Calculated properties

compound; space group; system; lab value; method; remark; result
tetragonal Hf3Rh2Ru; P4/mmm, No. 123; at p = 16 GPa; -; PBEsol; -; volume 15.6 Å³/atom
trigonal Ge3Pb; P3m1, No. 156; -; -; LAK; -; density of states within about 0.2 eV of the Fermi level 0.295 states/eV per atom
tetragonal Pt3Sb4Sr2Zn; P-4m2, No. 115; -; -; r²SCAN; -; density of states within about 0.2 eV of the Fermi level 0.286 states/eV per atom
high-temperature O5V3; C2/c, No. 15; at p = 2.5 GPa; O5V3 (C2/c) at ambient pressure: volume 10.17 Å³/atom (diffraction); r²SCAN; -; volume 10.0 Å³/atom
FeRuCo16; C2/m; -; -; r2SCAN+rVV10; -; magnetic moment 1.88 μB/atom
tetragonal F2Xe; I4/mmm, No. 139; under uniaxial strain of -0.75% in the [001] direction; -; r2SCAN+D3(BJ); -; hole mass (harmonic mean over directions) 1.501 m_e
monoclinic Ge3O12SiZn4; Cm, No. 8; -; -; HSE06; -; "lattice constant a 14.03 Å; lattice constant b 5.642 Å; lattice constant c 10.19 Å; density 4.183 g/cm³; mean distance to the nearest neighbour 1.752 Å; β of the conventional cell 136.5 °"
tetragonal Ga6NiSr; P4/mmm, No. 123; at the lattice parameters of CaNiGa6; -; HSE06; -; "elastic constant C33 154.9 GPa; elastic constant C44 35.50 GPa; Poisson's ratio (Hill average) 0.278; longitudinal speed of sound in a polycrystal 4.667 km/s; transverse speed of sound in a polycrystal 2.589 km/s; elastic Debye temperature 328.2 K"
Ga2Te5; I4/m; +3% uniaxial strain along [100]; -; PET-OMat-S+D3(BJ) (machine-learned potential); -; volume 31.0 Å³/atom
CdGa2SiO6; R3; -; -; MACE-MPA-0 (machine-learned potential); -; bulk modulus 185 GPa
beta-AgAlO2; -; (001) in-plane biaxial strain of -1%; unstrained AgAlO2 (Pna21): volume 12.73 Å³/atom (diffraction); PET-MAD-S 1.6+D3(BJ) (machine-learned potential); -; volume 12.5 Å³/atom
rhombohedral Fe2NiO6Ti; R3, No. 146; -; -; r²SCAN; doubtful; "shear modulus (Hill average) 83.77 GPa; Young's modulus (Hill average) 221.5 GPa; elastic constant C11 341.5 GPa; elastic constant C12 170.5 GPa; elastic constant C13 139.2 GPa; elastic constant C33 298.1 GPa"